Q: What does r²SCAN give for the (0001) surface of Pt2Si3 (platinum silicide) (space group No. 194) (12.1 Å thick layer)?
A: The work function Φ is 4.3 eV.

Task: estimate the GGA-PBE result for a (10-11) film of Ni3S2 (about 12 Å thick, with Ga for the outermost Ni).
Answer: work function Φ 4.1 eV

Task: estimate the PBE+D3 result for the (11-20) surface of Li4Ag2PbBi intermetallic (space group No. 160) (11.8 Å thick layer).
Answer: work function Φ 3.9 eV

In the lab, C (graphene monolayer, P63/mmc) shows a work function of 4.4 eV (monolayer, UPS).
Task: estimate the r2SCAN+rVV10 result for a sheet of graphite (C) (space group P63/mmc) (5 layers).
Answer: work function Φ 4.3 eV

Task: estimate the GGA-PBEsol result for the (110) surface of HfTi2N3 (space group I4/mmm) (8.7 Å film).
Answer: work function Φ 2.5 eV

Q: What does PBE+D3(BJ) give for ordered Ge0.5Si2.5C (11-20) (space group No. 160) (4.9 Å thick layer)?
A: The work function Φ is 4.9 eV.

Q: What does r²SCAN give for MgAgAs-type TiPtGe (110) (6.3 Å thick layer)?
A: The work function Φ is 4.4 eV.

Q: What does DFT-LDA give for the (100) surface of Fe2Co5 intermetallic (space group No. 12) (3.9 Å thick layer)?
A: The work function Φ is 4.4 eV.

Task: estimate the GGA-PBE result for a sheet of Sb8PTe11 (remark: doubtful).
Answer: work function Φ 5.0 eV

Q: What does GGA-PBE give for the (100) surface of rutile CrO2 (space group P42/mnm) (6.6 Å film)?
A: The work function Φ is 5.9 eV.

Task: estimate the GGA-PBE result for the (111) surface of L12 PdCu3 (space group Pm-3m) (4.3 Å film).
Answer: work function Φ 5.0 eV

Q: What does GGA-PBE give for the (110) surface of NbP (niobium phosphide) (space group No. 109) (3.5 Å thick layer)?
A: The work function Φ is 4.3 eV.

Experimentally, the (001) surface of Au (Fm-3m) has a work function of 5.47 eV (fcc, single crystal, (001) face).
Q: What does revPBE+D3(BJ) give for Au (001) (8.3 Å thick layer)?
A: The work function Φ is 5.0 eV.

Q: What does GGA-PBE give for 211 MAX phase Nb2AlC (11-20) (7.8 Å thick layer)?
A: The work function Φ is 3.6 eV.

Task: estimate the GGA-PBE result for a (11-20) film of VN (about 8 Å thick, with W for the outermost V) (remark: doubtful).
Answer: work function Φ 4.8 eV

Measurements on TaN (phase not stated) find a work function of 4.3 eV (film, approximate, gate metal).
Q: What does GGA-PBEsol give for epsilon-TaN (10-10) (space group No. 189) (6.0 Å thick layer)?
A: The work function Φ is 3.7 eV.